First-principles data

Crystal  Space group  Theory  Remark  Result  lab value
NiO4W  P2/c  r2SCAN+U, with HSE06's ε∞  -  static dielectric constant ε0 15  static permittivity = 13.6 (298 K, eps22, at 5-500 kHz)
B4Be4Na2O11  P1  LDA  -  average volume per atom 9 Å³ per atom  -
Magnéli phase O29W10  -  r2SCAN  -  unit cell dimension a 12.149 Å; cell length b 3.773 Å; c-axis lattice parameter 23.647 Å; interaxial angle β 94.91 deg  a = 12.08, b = 3.782, c = 23.62 Å (polycrystal, powder X-ray diffraction, on the paper's own axes)
monoclinic CrS  -  PBEsol  -  average volume per atom 13 Å³ per atom  CrS (P63/mmc): volume = 14.81 Å³/atom (diffraction)
marcasite FeTe2  Pnnm  HSEsol  -  average volume per atom 20 Å³ per atom  volume = 21.44 Å³/atom (diffraction)
Cu2Rb2S4Ti  P42/mcm  RPBE  -  formation energy per atom -1.0 eV per atom  -
C15 Mo2Zr  -  rVV10  -  effective isotropic shear modulus μ 59.6 GPa; orientation-averaged Young's modulus 162 GPa; isotropic Poisson ratio ν 0.356; C11 256 GPa; C12 152 GPa; C13 152 GPa  shear modulus = 66.1 GPa (longitudinal and transverse sound velocities)
BiMnO3  C2/c  rev-vdW-DF2  -  unit cell dimension a 9.561 Å; cell length b 5.541 Å; c-axis lattice parameter 9.696 Å; interaxial angle β 108.70 deg  a = 9.541, b = 5.613, c = 9.863 Å (polycrystal, 300 K, neutron powder diffraction, on the paper's own axes)
AuHf  P4/nmm  PBE0  -  unit cell dimension a 3.486 Å; c-axis lattice parameter 6.388 Å  a = 3.46 Å (TiCu type (B11))
rock-salt PbSe  Fm-3m  r2SCAN+D3  -  optical permittivity ε_opt 17.6  electronic permittivity = 25.2 (298 K)
K2O4S  Pnma  BLYP  without LO-TO splitting  ω_max(Γ) 1087 1/cm  highest zone-centre phonon = 1146 cm⁻¹ (powder, Raman)
H-phase AlNTi2  -  HSEsol  -  average volume per atom 13 Å³ per atom  -
C15 Al2Ce  -  BEEF-vdW  -  spin magnetic moment of Ce 0.95 μB  ordered moment = 0.8 μB (for Ce, approximate amplitude of sinusoidally modulated moment (spin density wave))
diopside (CaMgO6Si2)  C2/c  PBE  -  optical permittivity ε_opt 3.00  -
AlO3Sc perovskite  Pnma  PBE+D3  -  formation energy per atom -3.3 eV per atom  -
TeYb  Fm-3m  HSEsol  -  C33 104 GPa; C44 20.5 GPa; C66 20.5 GPa  -
Ba2CaCu2O8Tl2  I4/mmm  rVV10  -  spin magnetic moment of Cu 0.00 μB  -
D022 Al3V  I4/mmm  LAK  -  formation energy per atom -0.3 eV per atom  formation enthalpy = -111 kJ/mol (at 298 K, by calorimetry)
santarosaite (B2CuO4)  -  r2SCAN+U  -  formation energy per atom -2.2 eV per atom  -
B2 MgAg  Pm-3m  revPBE  -  B0 59 GPa  bulk modulus = 64.8 GPa (beta', single crystal, 350 K, from single-crystal elastic constants)
wurtzite AlN  P63mc  r2SCAN+D4  -  static dielectric constant ε0 8  static permittivity = 8.9 (hexagonal, at 1 MHz)
CaMg2Bi2  P-3m1  BLYP  -  unit cell dimension a 4.841 Å; c-axis lattice parameter 7.882 Å  a = 4.733, c = 7.678 Å (CaAl2Si2 type, trigonal, 300 K, neutron powder diffraction)
BiO8Se2V  P21/c  r2SCAN+D3  -  unit cell dimension a 6.771 Å; cell length b 7.109 Å; c-axis lattice parameter 27.122 Å; interaxial angle β 90.39 deg  -
orthorhombic GeS  Pnma  HSEsol  -  optical permittivity ε_opt 11.6  electronic permittivity = 14.8 (along c)
CdI2-type Cl2V  P-3m1  r2SCAN-L  -  spin magnetic moment of V 2.40 μB  -
L12 FePd3  Pm-3m  B3LYP  -  formation energy per atom -0.3 eV per atom  formation enthalpy = -63.99 kJ/mol (high-temperature direct synthesis calorimetry)
InTe  Fm-3m  vdW-DF-cx  -  frequency of the q = 0 transverse optical mode 91.5 1/cm  -
stibnite (S3Sb2)  -  PBE+D3  the highest of several in any direction  long-wavelength LO phonon frequency ωLO 325 1/cm  -
Li2SO4·H2O  P21  r2SCAN  -  calculated minimum vertical gap between the valence and conduction bands 6.48 eV  -
cubic perovskite KMnF3  Pm-3m  revTPSS  -  C33 114 GPa; C44 23.8 GPa; C66 23.8 GPa  C44 = 25.6 GPa (cubic, single crystal, Brillouin scattering)
BaY2CuO5  Pnma  PBE  -  unit cell dimension a 12.230 Å; cell length b 5.695 Å; c-axis lattice parameter 7.239 Å  a = 12.181, b = 5.658, c = 7.132 Å (diffraction, on the paper's own axes)
diamond-cubic Ge  Fd-3m  vdW-DF2  -  B0 42 GPa  bulk modulus = 77 GPa (diamond cubic)